First-principles data

When I substituting for Se in WMoS3Se in P3m1 (1 in 4) is calculated with PBE+D3(BJ), the substitution energy E$_{sub}$ is 1.77 eV.
When W$_2$MoSiGe$_5$ in C2, No. 5 is calculated with DFT (PBEsol), the a-axis lattice constant is 4.744 Å, the b is 8.249 Å, the lattice constant c is 6.728 Å, the calculated density is 10.79 g/cm3, the mean nearest-neighbour distance is 2.607 Å and the conventional unit-cell parameter β is 90.22 °.
When the (001) facet of La$_2$SO$_6$ in C2/c, No. 15 (16.1 Å film) is calculated with DFT (PBE), the ionization potential is 4.92 eV.
When the (110) facet of Hf$_5$CN$_4$ in I4/m, No. 87 (20.4 Å film) is calculated with vdW-DF-cx, the workfunction is 2.29 eV.
We ran DFT (PBE) on W substituting for Nb in TaNb2C3 in P-3m1 (1 in 8) and found that its mean density of states in a window of roughly ±0.4 eV centred on E$_F$ is 0.349 states/eV per atom.
When the (001) facet of pyrite-type SnO$_2$ (7.8 Å film) is calculated with rigid-ion Morse (force field), the surface formation energy is 2.28 J/m^2.
We ran DFT (PBE) on a (100) film of NiPt (about 9 Å thick ({111} on the underlying cubic axes), with Pd for the outermost Pt) and found that its mean nearest-neighbour distance is 2.558 Å, its z$_{max}$ − z$_{min}$ of the atomic positions is 6.677 Å and its separation between a replacement atom and the closest atom in the rest of the thin film is 2.617 Å.
We ran DFT (PBEsol) on the (11-20) surface of BaAg2S2 in P-3m1 (8.6 Å film) and found that its mean nearest-neighbour distance is 2.612 Å, its slab thickness between the outermost nuclei is 6.560 Å and its shortest interatomic distance is 2.446 Å.
We ran DFT-LDA on PbSnSe$_2$Te in R3m, No. 160 (remark: doubtful: it includes the strain energy of another functional's geometry) and found that its heat of formation is -0.25 eV/atom.
We ran PBE+D3(BJ) on Sn replacing Ga in TlGaSeTe in P-6m2, No. 187 (1 in 8) and found that its a-axis lattice constant is 4.146 Å, its lattice constant c is 16.41 Å, its avg. dopant–NN distance (4 neighbors) is 2.801 Å and its change in cell volume per atom is 1.151 %.
When Sn replacing Ge in Zr$_2$Ge$_2$PCl in P4mm, No. 99 (1 in 8) is calculated with DFT (PBE) (remark: doubtful), the mean density of states in a window of roughly ±0.4 eV centred on E$_F$ is 0.248 states/eV per atom.
We ran PBE+D3(BJ) on a neutral Li interstitial in 2H-WSe2 in P63/mmc (under +1% of biaxial strain in the (0001) plane, 24-atom cell) and found that its maximum host-atom displacement Δr$_{max}$ is 0.075 Å.
When a sheet of SnSSe in P3m1 (4 layers) is calculated with PBE+D3(BJ), the m$_h$* (harmonic average over directions) is 0.333 m_0.
When Cr replacing W (next to 12 Al) in W$_2$CuAl$_5$ in Cmmm, No. 65 (under +1.6% of biaxial strain in the (110) plane, 25% Cr) is calculated with DFT (r2SCAN), the mean density of states in a window of roughly ±0.4 eV centred on E$_F$ is 0.288 states/eV per atom, the spin polarization around the Fermi energy is -6.96 %, the total spin moment per cell is 2.293 μB and the highest spin moment of any atom is 2.737 μB.
When the (11-20) surface of TaNbN2 in P-6m2 (5.9 Å film) is calculated with DFT (PBE), the workfunction is 3.96 eV.
When neutral interstitial Ti in zinc-blende TiC (54-atom cell, Ti-rich) is calculated with optB86b-vdW (remark: doubtful: it includes the strain energy of another functional's geometry), the defect formation energy is 1.15 eV.
When the (110) facet of zircon-type ScPO$_4$ (4.7 Å film) is calculated with PW91, the theoretical band gap is 4.03 eV. Experimentally, bulk ScPO4 (I41/amd) has an optical gap of 7.5 eV (powder, exciton peak in VUV luminescence excitation spectrum).
We ran HSE06@PBE on the (0001) facet of rhombohedral In$_2$O$_3$ (12.1 Å film) and found that its ionization potential is 7.53 eV. In experiments on In2O3 (Ia-3), the ionisation energy is 8.15 eV.
We ran DFT (PBEsol) on rhombohedral NiSe and found that its heat of formation is -0.33 eV/atom. Experiment gives NiSe (phase not stated) a formation enthalpy of -14.1 kcal/mol (298 K).
When a 2D form of BiTeI in P3m1, No. 156 (2 layers) is calculated with r2SCAN+D3(BJ), the mean nearest-neighbour distance is 3.117 Å, the z$_{max}$ − z$_{min}$ of the atomic positions is 10.85 Å and the average spacing between adjacent layers is 7.068 Å.
When Fe replacing Ti in BaSrTi$_2$O$_6$ in Pm, No. 6 (1 in 8) is calculated with DFT (r2SCAN) (remark: doubtful: it includes the strain energy of another functional's geometry), the substitution energy E$_{sub}$ is 6.72 eV.
When the (001) facet of SrTe$_2$ in Pa-3, No. 205 (15.9 Å film) is calculated with PET-MAD-S 1.6 (machine-learned potential), the surface formation energy is 0.28 J/m^2.
We ran DFT (r2SCAN) on Pt$_2$Si in P-62m, No. 189 and found that its a-axis lattice constant is 6.479 Å, its lattice constant c is 3.614 Å, its calculated density is 15.86 g/cm3, its mean nearest-neighbour distance is 2.412 Å and its average bond length from Si to its 3 closest atoms is 2.401 Å. Measurements on it find a = 6.44, c = 3.573 Å (Fe2P type) and a density of 16.271 g/cm³ (β, Fe2P type, X-ray density).
When the (111) facet of L12 Pd$_3$Au in Pm-3m, No. 221 (4.5 Å film) is calculated with DFT (PBE), the mean density of states in a window of roughly ±0.2 eV centred on E$_F$ is 1.605 states/eV per atom.